barium calcium gallium phosphide BaCaGa4P4 (P-3m1, No. 164), (11-20) surface, 3.9 Å slab by GGA-PBE → electron affinity 2.61 eV
HfNI (R-3m, No. 166), freestanding sheet, 1L nanosheet by HSE03 → electron affinity 3.82 eV
3R-MoS2 (R3m), sheet, 2 layers by DFT-LDA (remark: doubtful) → electron affinity 4.32 eV [observed: MoS2 (P63/mmc): electron affinity 4 eV]
TiGe2O6 (C2), (001) surface, 5.9 Å film by GGA-PBEsol → electron affinity 5.03 eV
GeS2, neutral vacancy on the Ge sublattice in a sheet, 36 atoms per supercell by PBE+D3(BJ) → electron affinity 5.35 eV
Mo3S4Se2, substitutional Cl on the S site (site 3 of 4) in a sheet, substituted fraction x = 1/12 by r²SCAN+D3(BJ) (remark: doubtful) → electron affinity 4.05 eV
α-GeSe (Pnma, No. 62), freestanding sheet, 1L nanosheet by rSCAN → electron affinity 3.38 eV [observed: GeSe (Pnma): electron affinity 4.27 eV (ionisation energy less the band gap)]
alpha-cristobalite SiO2(100) slab, 5.0 Å slab by GGA-PBE → electron affinity 2.23 eV [observed: SiO2 (phase not stated): electron affinity 0.9 eV]
rock-salt LiCl (Fm-3m), (001) surface, 5.1 Å film by PBE+D3(BJ) → electron affinity 0.65 eV
Bi2InSbS2Te4 (Pm, No. 6), freestanding sheet, 3L by HSE06@PBE (remark: doubtful) → electron affinity 4.24 eV
cadmium mercury sulfide CdHg4S5 (R3m, No. 160), (11-20) surface, 4.1 Å slab by GGA-PBEsol → electron affinity 4.25 eV
Si2GeN4(010) slab (P21/m, No. 11), 4.4 Å slab by PBE0@PBE → electron affinity 4.42 eV
PbSnS2 (P21/m), sheet, 3 layers by DFT-LDA (remark: doubtful) → electron affinity 4.08 eV
AlPS4(100) slab (I-4, No. 82), 8.3 Å slab by GGA-PBEsol → electron affinity 4.50 eV
WSeTe (R3m, No. 160), freestanding sheet, 4L by PBE+rVV10L (remark: doubtful) → electron affinity 3.23 eV
SnSSe(110) slab (Imma, No. 74), 5.3 Å slab by GGA-PBEsol → electron affinity 4.71 eV
rock-salt NaCl(001) slab (Fm-3m, No. 225), 11.2 Å slab by GGA-PBE → electron affinity 1.62 eV [observed: NaCl (Fm-3m): electron affinity 0.8 eV (published photoelectric threshold minus luminescence-excitation gap)]
SiSn(110) slab (F-43m, No. 216), 8.6 Å thick hydrogen-passivated film by GGA-PBE → electron affinity 3.47 eV
Cd2Zn2Se3Te (Cm), (010) surface, 4.2 Å film by PBE0@PBE → electron affinity 2.83 eV
tin sulfide SnS (Pnma, No. 62), (010) surface, 8.0 Å slab by WC → electron affinity 4.07 eV [observed: SnS (Pnma): electron affinity 3.65 eV (single crystal, 300 K, XPS and IPES)]
wurtzite GaAs(10-10) slab, 13.8 Å slab by GGA-PBE → electron affinity 4.02 eV [observed: GaAs (cubic, F-43m): electron affinity 4.07 eV]
zincite (ZnO), (10-10) surface, 8.5 Å slab by PW91 → electron affinity 4.72 eV [observed: electron affinity 4.6 eV (single crystal, (10-10) face, sputtered and annealed, extrapolated to time zero after annealing, ARUPS)]
GeSiN2O(010) slab (Cc, No. 9), 11.4 Å slab by HSE06@PBE → electron affinity 3.80 eV
indium gallium phosphide InGaP2 (P3m1, No. 156), (11-20) surface, 8.1 Å slab by GGA-PBEsol → electron affinity 3.82 eV
skippenite (Bi2Se2Te), freestanding sheet, 1L nanosheet by PBE+D3(BJ) → electron affinity 4.70 eV
polar orthorhombic ZrO2(100) slab, 5.3 Å slab by PBE0@PBE → electron affinity 2.54 eV [observed: ZrO2 (phase not stated): electron affinity 2.5 eV]
BiSbTe3 (R3m, No. 160), freestanding sheet, 2L by PBE+D3(BJ) (remark: doubtful) → electron affinity 4.39 eV
lead mercury telluride PbHgTe2 (P3m1, No. 156), freestanding sheet, 1L nanosheet by r²SCAN+D3(BJ) → electron affinity 4.68 eV
β-Si3N4(0001) slab, 7.3 Å slab by DFT-LDA → electron affinity 4.10 eV [observed: Si3N4 (amorphous): electron affinity 2.1 eV]
cadmium mercury selenide CdHgSe2 (P3m1, No. 156), (11-20) surface, 8.7 Å slab by HSE06 hybrid DFT → electron affinity 4.23 eV
CoAuC2Se2(010) slab (Pc, No. 7), 5.6 Å slab by GGA-PBE → electron affinity 4.41 eV
Si2GeSn(11-20) slab (R3m, No. 160), 4.1 Å thick hydrogen-passivated film by GGA-PBE → electron affinity 2.89 eV